Computed values

- Mo6Co7 in R-3m: r²SCAN average volume per atom 12.8 Å3/atom; vs experiment: volume = 12.90 Å³/atom (diffraction)
- Sc4TiN5 in I4/mmm: r²SCAN average volume per atom 10.9 Å3/atom
- Mg3MoO6 in R3: r²SCAN average volume per atom 10.5 Å3/atom
- Sc2O in R-3m: r²SCAN+rVV10 average volume per atom 15.4 Å3/atom
- Ti6ON2 in P-31m: r²SCAN average volume per atom 12.3 Å3/atom
- Bi3InS6 in P21/m: r²SCAN+rVV10 average volume per atom 25.4 Å3/atom
- Ca5ZnO6 in C2/m: r²SCAN average volume per atom 13.0 Å3/atom
- La2CuSb4 in P-4m2: r²SCAN average volume per atom 28.0 Å3/atom
- LaAuS2 in Pnnm: r²SCAN average volume per atom 25.8 Å3/atom
- KNa3Ga4Se6 in C2/m: r²SCAN+rVV10 average volume per atom 24.6 Å3/atom
- LaNbO4 in P21/c: r²SCAN average volume per atom 14.3 Å3/atom; vs experiment: LaNbO4 (C2/c): volume = 13.95 Å³/atom (diffraction)
- CaFe2B6 in Immm, no spin: r²SCAN average volume per atom 8.7 Å3/atom
- SrAu2SnS4 in I222: HSE06 average volume per atom 26.7 Å3/atom
- La2GeS5 in P21/c: r²SCAN average volume per atom 24.0 Å3/atom; vs experiment: volume = 23.47 Å³/atom (diffraction)
- Pd2S3 in Pmmn: optB86b-vdW average volume per atom 21.2 Å3/atom
- petzite Ag3AuTe2: r²SCAN+rVV10 average volume per atom 23.3 Å3/atom; vs experiment: volume = 23.30 Å³/atom (diffraction)
- PaSbO5 in Cmce: r²SCAN average volume per atom 14.0 Å3/atom
- CrNb3Se10 in Cm: r²SCAN+rVV10 average volume per atom 22.4 Å3/atom
- chalcopyrite zinc tin antimonide: r²SCAN average volume per atom 31.5 Å3/atom
- Ca2Pd5Cu5 in Pmmm: r²SCAN average volume per atom 16.2 Å3/atom
- NaBaYF6 in P3: r²SCAN average volume per atom 14.2 Å3/atom
- Ba3Sn2O7 in I4/mmm: r²SCAN average volume per atom 15.5 Å3/atom
- RhSi29N40 in Pm: r²SCAN average volume per atom 10.5 Å3/atom
- Sr3HfSn12O16 in P1: r²SCAN average volume per atom 18.8 Å3/atom